Simulation summary

## A15 Ta3Si (Pm-3n), +3% uniaxial strain along [110]
PET-OMat-S (machine-learned potential) results
volume: 17 Å³/atom

## calcium gallium sulfide (Cccm), ε_[100] = +1.5%, uniaxial
PET-OMAD-S (machine-learned potential) results
volume: 22 Å³/atom
measured: unstrained CaGa2S4 (P21/c): volume 22.55 Å³/atom (270 K, diffraction)

## PbCdAsCl (P3m1)
rev-vdW-DF2 results
volume: 27 Å³/atom

## lanthanum manganese tin oxide (La3MnSnO8) (Cmcm)
PBE+U results
volume: 16 Å³/atom